First-principles data

HfNbV₂O₈ (hafnium niobium vanadium oxide) (C2/m, No. 12), +2.4% equibiaxial strain in (100), other strain components zero by DFT-PBE → ⟨dNN⟩ 2.019 Å, minimum distance from Nb to its nearest neighbors 2.010 Å, longest center-to-vertex distance in the Nb coordination polyhedron 2.055 Å
body-centered cubic Ag by DFT-PBE → V/N 18.0 Å³/atom; vs expt.: Ag (Fm-3m): volume 17.06 Å³/atom (diffraction)